Computed values

Q: What does GGA-PBEsol give for Sc₆GaN₇ (space group Immm)?
A: The calculated Eg is 0.15 eV.

Experiment gives CdS (F-43m) a band gap of 2.5 eV (cubic, direct).
Q: What does rSCAN give for zinc blende CdS?
A: The calculated Eg is 1.50 eV.

Q: What does GGA-PBE give for TaFeGe (space group P6̄2m) (moments aligned ferromagnetically)?
A: The calculated Eg is 0.00 eV.

Experiment gives MgZnO2 (alloy, P63mc) a band gap of 4.5 eV (film).
Task: estimate the GLLB-SC result for MgZnO₂ (space group R3̄m) (-3% strain applied along the [0001] axis).
Answer: calculated Eg 5.08 eV

Q: What does TPSS give for Pb₂STe (space group R3̄m) ((112̄0)-plane biaxial strain: -0.5%)?
A: The calculated Eg is 0.47 eV.

Task: estimate the GGA-PBE result for Sr2TiZrO6 (space group P4/mmm).
Answer: calculated Eg 1.89 eV

In the lab, NaNbO3 (Pbcm) at ambient pressure shows a band gap of 3.4 eV (photoconductivity).
Task: estimate the HSE06@PBE result for NaNbO3 (space group P4/mbm) (at 8 GPa).
Answer: calculated Eg 3.72 eV

Task: estimate the HSE result for Ba₂TiPbO₆ (space group Amm2) (-3% strain applied along the [100] axis).
Answer: calculated Eg 2.09 eV

Task: estimate the GGA-PBE result for LiFeO₂ (space group R3̄m).
Answer: calculated Eg 0.00 eV

In experiments on NaBiO3 (R-3) at ambient pressure, the band gap is 2.6 eV.
Q: What does HSE06@PBE give for ilmenite NaBiO₃ (at a pressure of 3 GPa)?
A: The calculated Eg is 2.53 eV.

Q: What does HSE give for ZnBi2TiO6 (space group P4mm)?
A: The calculated Eg is 2.71 eV.

Q: What does HSE give for MgCuP (space group Pnma) ([100]–[001] shear strain: +3%)?
A: The calculated Eg is 0.52 eV.

Task: estimate the RPBE result for Rb5Ag3 (space group P3m1).
Answer: calculated Eg 0.00 eV

Task: estimate the HSE06@PBE result for K₂SrH₂Br₂ (space group P4/mmm) (at a pressure of 4 GPa).
Answer: calculated Eg 3.86 eV

Experiment gives Bi2S3 (Pnma) a band gap of 1.3 eV (298 K).
Q: What does GGA-PBE give for Bi2S3 (space group C2/m)?
A: The calculated Eg is 1.09 eV.

Task: estimate the PBE0 result for CsBa₂PCl₂ (space group P6̄m2).
Answer: calculated Eg 2.57 eV